DFT results

compound	symmetry	case	method	result	experiment
C10H2Cl2O2S2	P2_1/c	under an applied pressure of 4 GPa	rVV10	theoretical minimum direct energy gap 0.340 eV	-
Hf5Si	Cmmm	under an applied pressure of 5 GPa	DFT-LDA	DOS near EF (about ±0.2 eV) 0.937 states/eV per atom	-
Pt3Cu5	Cmmm	-	r²SCAN	DOS near EF (about ±0.2 eV) 0.527 states/eV per atom	-
In3BP3As	P3m1	-	GGA-PBEsol	average volume per atom 22.5 A^3/atom	-
Mg3HgN2O	P4/mmm	-	HSE	average electron effective mass 0.31 m_e	-
HfTa2SiC4	R3m	-	SevenNet-l3i5 (machine-learned potential)	Voigt–Reuss–Hill shear modulus 65.26 GPa; modulus of elasticity (Hill average) 180.4 GPa; stiffness matrix element C11 392.1 GPa; stiffness matrix element C12 229.5 GPa; stiffness matrix element C13 165.3 GPa; stiffness matrix element C33 393.9 GPa	-
Sn3Te4	P21/c	-	r2SCAN+rVV10	formation enthalpy -0.17 eV/atom	-
ferruccite (NaBF4)	Cmcm	uniaxial [001] strain of +1.2%	MACE-MPA-0+D3(BJ) (machine-learned potential)	average volume per atom 12.2 A^3/atom	unstrained NaBF4 (Cmcm): volume 12.11 Å³/atom (diffraction)